Computed values

formula	symmetry	system	functional	remark	magnetic moment [μ_B/atom]	experiment
tetragonal Ni2MnAs	P4/mmm, No. 123	-1.6% biaxial strain in the (001) plane	r2SCAN	-	0.06	-
rhombohedral Ir3MnO8	R-3m, No. 166	+2% uniaxial strain along [11-20], other dimensions held	HSE06	doubtful: the cells may be in different spin or electronic states, so their differences needn't come from the stated change	0.21	-
tetragonal Co7Fe	P4/mmm, No. 123	-	PBEsol	-	1.70	-
monoclinic NiKSbBr2Cl4	C2, No. 5	-	M05	-	0.22	-
LaFeSe3	Pnma	-	HSE06	-	0.61	-
orthorhombic Co6FePt	Cmmm, No. 65	-	AM05	-	1.59	-
tetragonal GaCo2Fe	P4/mmm, No. 123	-	OFR2	-	1.24	GaCo2Fe (Fm-3m): saturation moment per atom 1.292 μB
MgV5O12	C2	-1% uniaxial strain along [100]	HSE12s	-	0.17	-
tetragonal MoO2	-	-0.75% biaxial strain in the (110) plane	HSE06	-	0.67	-
rhombohedral Mn3HgS2Te2	R3m, No. 160	-	HSE06	-	1.88	-
hexagonal Hg3Ru2Y	P6/mmm, No. 191	-	WC	-	0.20	-
Fe2Cr3O12	P21/c	-	PBEsol	not the ground state	0.59	-